Computed values

| Compound | Space group | System | experiment | Method | Remark | Result |
|---|---|---|---|---|---|---|
| ZrOSe | No. 129 | - | - | r2SCAN+rVV10 | - | G-modulus 46 GPa; Young's modulus E 111 GPa |
| CrNb4V2SiO20 | P2 | - | - | HSE | - | calculated minimum vertical gap between the valence and conduction bands 2.95 eV; calculated band gap in the presence of spin-orbit coupling 2.62 eV |
| Ho$_2$Ge$_2$O$_7$ | No. 12 | (111) surface plane | - | r²SCAN | - | surface formation energy 1.25 J m⁻² |
| ReNb$_7$Ta$_7$RhO$_{40}$ | No. 8 | - | - | r2SCANh | - | calculated band gap in the presence of spin-orbit coupling 1.62 eV; density 4.79 g/cm3; energy relative to the most stable decomposition products 106 meV per atom |
| Mg2VO3 | I4/mmm | - | - | r²SCAN | - | density 4.28 g/cm3; energy relative to the most stable decomposition products 29 meV per atom; E$_{coh}$ per atom 5.48 eV atom⁻¹ |
| MnCa$_3$N$_3$ | No. 63 | - | - | r²SCAN | - | calculated E$_g$ 0.45 eV |
| Y$_4$O$_4$NF | No. 164 | (0001) surface plane | - | r2SCAN+rVV10 | may be polar | surface formation energy 1.42 J m⁻² |
| Sr$_4$GeTe$_2$ | No. 122 | - | - | r2SCAN+rVV10 | - | ΔE$_f$ -1.41 eV atom⁻¹ |
| AlBaLiAs$_2$ | No. 70 | - | - | r²SCAN | - | B$_0$ 44 GPa |
| Be$_6$Cu$_2$Pd | No. 166 | - | - | r2SCAN+rVV10 | - | ΔE$_f$ -0.23 eV atom⁻¹ |
| Ga$_4$Ni$_2$Co | No. 139 | - | - | r²SCAN | - | density 8.19 g/cm3; energy relative to the most stable decomposition products 84 meV per atom; E$_{coh}$ per atom 3.90 eV atom⁻¹; DOS at E$_F$ 0.40 per eV per atom |
| AlBe$_2$AgO$_4$ | No. 166 | - | - | HSE | - | atomic volume 8.8 Å³/atom |
| SnOHF$_3$ | No. 11 | - | - | r2SCAN+rVV10 | - | exfoliation energy 25.9 meV Å⁻²; exfoliation energy E$_{exf}$ (dispersion term omitted) 13.1 meV Å⁻² |
| Ir$_2$Os$_4$La$_3$ | No. 164 | - | - | the RPA on formation and cohesion (on r2SCAN's orbitals) | - | ΔE$_f$^RPA -0.19 eV atom⁻¹ |
| Au$_2$LaKSb$_2$ | No. 194 | - | - | r²SCAN | - | atomic volume 29.5 Å³/atom |
| Co$_3$Pa$_3$Sb$_4$ | No. 220 | - | - | HSE | - | calculated minimum vertical gap between the valence and conduction bands 1.18 eV; calculated band gap in the presence of spin-orbit coupling 0.98 eV |
| Bi7AlGeSi7O28 | P1 | - | - | B3LYP | - | calculated minimum vertical gap between the valence and conduction bands 4.57 eV; density 6.02 g/cm3; energy relative to the most stable decomposition products 84 meV per atom |
| Pd$_2$Na$_4$P$_4$H | No. 128 | - | - | r2SCAN+rVV10 | - | net magnetization 0.00 Bohr magnetons per atom |
| CuGaSi2O6 | C2/c | - | - | the study of doping limits (r2SCAN, against HSE06's band edges) | - | n-type Fermi-level limit below E$_C$ 2.67 eV |
| Bi$_3$Ca$_2$Sr$_2$K$_3$F$_{20}$ | No. 65 | (010) surface plane | - | r²SCAN | - | surface formation energy 0.30 J m⁻² |
| VTl$_2$F$_7$ | No. 227 | - | - | r²SCAN | - | atomic volume 18.9 Å³/atom |
| Mn$_{13}$Ge$_2$I$_{24}$ | No. 1 | - | - | r2SCAN+U+rVV10 | - | density 4.95 g/cm3; energy relative to the most stable decomposition products 48 meV per atom |
| rhombohedral AlBiO$_3$ | No. 161 | - | - | r²SCAN | - | ΔE$_f$ -2.26 eV atom⁻¹ |
| enargite Cu$_3$AsS$_4$ | - | - | smallest direct gap = 1.44 eV (optical and photocurrent spectra), band gap = 1.24 eV | HSE | - | calculated minimum vertical gap between the valence and conduction bands 0.94 eV; calculated band gap in the presence of spin-orbit coupling 0.94 eV |
| RuSc$_6$Te$_2$ | No. 189 | - | - | r2SCAN+rVV10 | - | net magnetization 0.00 Bohr magnetons per atom |
| ZnSiB$_2$O$_6$ | No. 148 | - | - | HSEsol | - | atomic volume 8.0 Å³/atom |
| Sn$_3$Y$_2$Te$_6$ | No. 12 | - | - | r2SCAN+rVV10 | - | ΔE$_f$ -0.87 eV atom⁻¹ |
| V$_3$Cr$_2$Sc$_3$Co$_4$O$_{16}$ | No. 4 | - | - | r²SCAN | - | ΔE$_f$ -2.51 eV atom⁻¹ |
| TeF$_6$ | No. 148 | (0001) surface plane | - | r2SCAN+rVV10 | - | ionization potential (IP) 11.15 eV |
| CuBiI$_4$ | No. 91 | - | - | r²SCAN | - | ΔE$_f$ -0.39 eV atom⁻¹ |
| TiGd$_2$O$_5$ | No. 62 | - | - | HSE | without LO-TO splitting | highest Γ-point phonon frequency 872 cm^-1 |
| 1T-VSe2 | P-3m1 | - | - | r²SCAN | - | density 5.36 g/cm3; energy relative to the most stable decomposition products 14 meV per atom; E$_{coh}$ per atom 4.08 eV atom⁻¹; DOS at E$_F$ 0.43 per eV per atom |